Calculated properties

DFT-HSE06 run on SnHgSe [Cmme, orthorhombic], under biaxial strain of +2% in the (001) plane, other dimensions fixed finished: calculated bandgap energy = 0.0 eV
DFT-HSE06 run on scheelite NbLuO4 [I41/a, tetragonal] finished: calculated bandgap energy = 5.4 eV
HSE12s run on BaSeSO6 [R3] finished: calculated bandgap energy = 5.8 eV
BLYP run on InTe [Fm-3m], -3% uniaxial strain along [111] finished: calculated bandgap energy = 0.0 eV [measured: unstrained InTe (tetragonal TlSe-type, I4/mcm): band gap 0.4 eV (77 K, scanning tunnelling spectroscopy)]